Task: estimate the HISS+SOC result for AgHg2GaS4 [I-42m] (+1% biaxial strain in the (001) plane) (remark: without LO-TO splitting).
Answer: highest phonon wavenumber at q = 0 (without LO–TO splitting) 351 cm⁻¹

Q: What does HSE06 give for zinc-blende BeS [F-43m] (+1.5% biaxial strain in the (001) plane)?
A: The theoretical energy band gap is 3.97 eV.
When unstrained BeS (F-43m) is measured, the band gap is 5.5 eV.

Q: What does MACE-MPA-0+D3(BJ) (machine-learned potential) give for Sr6SnGeO2 [Fm-3m] (remark: doubtful: the cell and its end members may not have kept one structure)?
A: The E_mix (ref. Sr3SnO and Sr3GeO, both Pm-3m) is 5.980 meV atom⁻¹.

Q: What does HSE06+BSE give for SiCl3 [#148] (at 8 GPa)?
A: The binding energy Eb of the lowest-energy direct exciton is 1.063 eV, the optical gap (lowest bright exciton) is 5.113 eV and the refractive index at λ = 589 nm from the Bethe–Salpeter equation is 2.002.

Task: estimate the AM05 result for MgRuRhSi [F-43m].
Answer: DOS near EF (about ±0.2 eV) 0.307 states/eV per atom and ⟨vF⟩ 7.483 10⁵ m/s

Task: estimate the HSE03+SOC result for Al3Ga2P3As2 [#160].
Answer: theoretical direct gap Eg,dir 1.940 eV

Task: estimate the PBEsol result for Zn7S3Te4 [#44].
Answer: softest optical mode frequency at q = 0 (negative if unstable) 36.60 cm⁻¹

Q: What does optB88-vdW give for LiTaTe2 [P63/mmc]?
A: The theoretical energy band gap is 0.59 eV.

Q: What does SG4 give for Sn3AgLa2 [#8]?
A: The theoretical energy band gap is 0.00 eV.

Task: estimate the HISS result for AlNb5 [Cmmm] (at 7.5 GPa).
Answer: average volume per atom 16.8 Å³ per atom

Task: estimate the HSE06+D3 result for C3S2 [Cmce] (at 1 GPa).
Answer: average volume per atom 20.4 Å³ per atom

Q: What does LDA give for Ga5P3As2 [#8] (at 1 GPa)?
A: The average volume per atom is 20.6 Å³ per atom.

Q: What does r2SCAN-L give for Be4TeSe3 [#38]?
A: The average volume per atom is 19.4 Å³ per atom.

Q: What does HSE06 give for Ir2PtNi [I-4m2] (on the lattice of Ir2CoNi)?
A: The DOS near EF (about ±0.2 eV) is 0.407 states/eV per atom, the spin polarization near the Fermi level is -1.19 % and the maximum spin magnetic moment on a single atom is 0.912 μ_B.

Task: estimate the r²SCAN result for AlCo3Y2 [#166].
Answer: unit-cell parameter a 5.315 Å, mass density 6.713 g/cc, mean nearest-neighbour distance 2.583 Å and average bond length from Y to its 16 closest atoms 3.038 Å

Task: estimate the WC result for AlCuRuIr [#216].
Answer: average volume per atom 13.1 Å³ per atom

Q: What does HSE06 give for Co2MnMg [#123] (-2.25% biaxial strain in the (001) plane) (remark: doubtful: it relaxed to a cell whose proportions differ from the given one's by over 8%)?
A: The total magnetic moment per atom is 1.90 μ_B/atom.

Task: estimate the PET-MAD-S 1.6 (machine-learned potential) result for Pb2Ir [#225].
Answer: highest Gamma-point phonon wavenumber of the calculated cell 124.0 cm⁻¹

Q: What does r2SCAN+D3(BJ) give for NbHf2SiC4 [P3m1]?
A: The average volume per atom is 13.9 Å³ per atom.

Task: estimate the r2SCAN+D3(BJ) result for Pt3HfS6Se2 [#156].
Answer: hole effective mass mh* harmonically averaged over directions 1.347 mₑ

Task: estimate the PBEsol result for ZnRhTi2 [#225].
Answer: stiffness matrix element C44 37.39 GPa, Hill-averaged Poisson ratio 0.415, longitudinal wave velocity of the polycrystalline aggregate 5.230 km/s, polycrystalline shear wave velocity 1.997 km/s and Debye temperature (elastic) 274.9 K

Task: estimate the HSE06 result for Pd5Ti3 [#123] (+1.6% biaxial strain in the (110) plane, other dimensions held) (remark: doubtful: the k-mesh, or the interpolation on it, may be too coarse).
Answer: DOS near EF (about ±0.2 eV) 0.428 states/eV per atom

Q: What does LC-ωPBE give for NbScSr2O6 [#148] (on the lattice of Sr2ScBiO6)?
A: The softest optical mode frequency at q = 0 (negative if unstable) is 16.32 cm⁻¹.

Q: What does HSE06 give for Pt2SnTiSe8 [#10] (remark: doubtful: it includes the strain energy of another functional's geometry)?
A: The E_f is -0.62 eV per atom.

Task: estimate the HISS result for ZnCdAl4O8 [C2/m].
Answer: Debye temperature (elastic) 719.9 K

Task: estimate the HSE06 result for InRh3Ca2 [#166].
Answer: stiffness matrix element C33 200.1 GPa, stiffness matrix element C44 38.50 GPa, Hill-averaged Poisson ratio 0.320, longitudinal wave velocity of the polycrystalline aggregate 4.773 km/s, polycrystalline shear wave velocity 2.458 km/s and Debye temperature (elastic) 306.3 K

Q: What does optPBE-vdW give for AuPtPdTi [#119]?
A: The theoretical energy band gap is 0.00 eV.

Q: What does r2SCAN+D3(BJ) give for CuC4N2H4Cl2 [#12] (at 3 GPa)?
A: The unit-cell parameter a is 11.41 Å, the lattice constant b is 6.742 Å, the length of lattice vector c is 3.503 Å, the mass density is 2.671 g/cc, the mean nearest-neighbour distance is 1.371 Å and the shortest N nearest-neighbour distance is 1.333 Å.
When CuC4N2H4Cl2 (C2/m) is measured, a = 11.971, b = 6.849, c = 3.701 Å (single crystal, single-crystal X-ray diffraction, on the paper's own axes).

Task: estimate the HSE06 result for SrThI6 [R-3].
Answer: softest optical mode frequency at q = 0 (negative if unstable) 27.62 cm⁻¹

Q: What does r2SCAN+D3(BJ) give for SnO2 [#9]?
A: The ⟨ε∞⟩ is 2.761 and the static refractive index n(0) averaged over directions is 1.662.
Experiment gives SnO2 (rutile, P42/mnm) an electronic permittivity of 3.9. Experiment gives SnO2 (tetragonal, P42/mnm) a refractive index of 1.997 (293 K).

Task: estimate the PBEsol result for AcBaO2I [#107].
Answer: average volume per atom 26.2 Å³ per atom

Q: What does RPA@r2SCAN give for CoGe2 [Fm-3m]?
A: The E − E(I4/mcm) is 19.46 meV atom⁻¹.